Calculated properties

When Cd$_2$ZnMg$_9$O$_{12}$ (C2/m, monoclinic) is calculated with MACE-MPA-0 (machine-learned potential), the average volume per atom is 10.4 Å^3/atom.

When a (100) film of HfZrSi2 (about 11 Å thick (on the ordered crystal's own axes), with Ti for the outermost Zr) is calculated with PBEsol, the work function is 4.04 eV.

When PNbO4 (Cmmm) is calculated with r2SCAN, the average volume per atom is 9.5 Å^3/atom.

When a (001)-oriented film of HfLa$_2$BaO$_6$ (approximately 9 Å thick, indexed in the ordered unit cell, with Bi on the outermost La sites) is calculated with PBEsol, the EA is 2.46 eV.

When the (11-20) surface of α-LiAlO2 (R-3m) (8.5 Å film) is calculated with HSE06@PBE, the computed smallest direct gap is 5.176 eV.

When Ga$_3$InN$_4$ (P3m1, trigonal) is calculated with WC, the computed max. energy gap near E$_F$ is 0.675 eV and the computed E$_{gap}$ (HOMO-LUMO) is 0.675 eV. As measured, In0.25Ga0.75N (alloy, wurtzite, P63mc) has a band gap of 2.71 eV (film, spectroscopic ellipsometry).

When a neutral fluorine-site vacancy in Be$_2$CsBO$_3$F$_2$ (R32, rhombohedral) (36-atom simulation cell, with respect to the elemental phases) is calculated with SevenNet-0 (machine-learned potential), the E$_f$ is 4.75 eV.

We ran r2SCAN on the SnGa$_4$Ba (11$\bar{2}$0) surface (P3m1, trigonal) (9.5 Å slab) (remark: doubtful: it includes the strain energy of another functional's geometry) and found that its surface energy σ is 0.53 J m⁻².

When an ultrathin sheet of Sb$_6$SSe$_2$Te$_6$ (Cm, monoclinic) (1-layer slab) is calculated with PBE+D3(BJ), the cleavage energy E$_{cl}$ is 0.46 J m⁻².

We ran HSE06 on the (110) surface of zinc-blende BP (F-43m) (19.2 Å film) and found that its EA is 4.81 eV.

When the (100) surface of tetragonal CsO2 (I4/mmm) (8.9 Å film) is calculated with r2SCAN (remark: doubtful: it includes the strain energy of another functional's geometry), the surface energy σ is 0.23 J m⁻².

When Hg$_3$CdI$_2$Br$_6$ (Pmm2, orthorhombic) is calculated with LDA, the heat of formation is -0.80 eV atom⁻¹.

When the (100) surface of Ba2TiMnSb4 (I-4m2) (11.1 Å film) is calculated with PBEsol (remark: doubtful), the net magnetization is 0.47 μ_B/atom.

When the Al$_2$PAs (11$\bar{2}$0) surface (P3m1, trigonal) (5.9 Å slab) is calculated with vdW-DF-C09 (remark: doubtful: it includes the strain energy of another functional's geometry), the surface energy σ is 1.04 J m⁻².

When the (100) surface of PbCaO2 (Pmma) (9.8 Å film) is calculated with LAK (remark: doubtful: it includes the strain energy of another functional's geometry), the surface energy σ is 0.42 J m⁻².

When La2SnS5 (Pbam) is calculated with PET-OMAD-S (machine-learned potential) (remark: doubtful: it relaxed to a cell whose proportions differ from the given one's by over 8%), the heat of formation is -1.41 eV atom⁻¹.

We ran SevenNet-0+D3(BJ) (machine-learned potential) on zinc-blende AlN and found that its average volume per atom is 10.4 Å^3/atom. When AlN (P63mc) is measured, the volume is 10.43 Å³/atom (diffraction).

We ran LDA on an ultrathin sheet of CdI2-type HfS$_2$ (number of layers: 2) and found that its cleavage energy E$_{cl}$ is 0.30 J m⁻².

When In$_2$GeSiO$_7$ (Cm, monoclinic) is calculated with PBEsol, the length of lattice vector a is 6.590 angstrom, the lattice parameter b is 8.767 angstrom and the c-axis lattice parameter is 4.846 angstrom.

When silicon-site germanium in 3R-CaSi$_2$ (1-in-32 doping, with -1.2% equibiaxial strain parallel to (0001)) is calculated with r2SCAN (remark: doubtful), the average DOS within approximately ±0.4 eV of the Fermi level is 0.165 states/eV per atom.

We ran MACE-MPA-0 (machine-learned potential) on CuCa$_2$O$_2$Cl$_2$ (I4/mmm, tetragonal) and found that its average volume per atom is 16.9 Å^3/atom. In experiments on CuCa2O2Cl2 (I4/mmm), the volume is 15.99 Å³/atom (diffraction).

We ran SevenNet-l3i5 (machine-learned potential) on cubic Ag$_2$O (Pn$\bar{3}$m, cubic) and found that its average volume per atom is 18.9 Å^3/atom. Experimentally, it has a volume of 17.50 Å³/atom (diffraction).

We ran PBEsol on a neutral hafnium-site vacancy in ZrHfO$_4$ (I4$_1$/a, tetragonal) (24-atom simulation cell, with respect to the elemental phases) and found that its E$_f$ is 17.10 eV.

We ran HSE06@PBE on the B1 MgS (001) surface (7.8 Å slab) and found that its computed electronic band gap is 3.81 eV.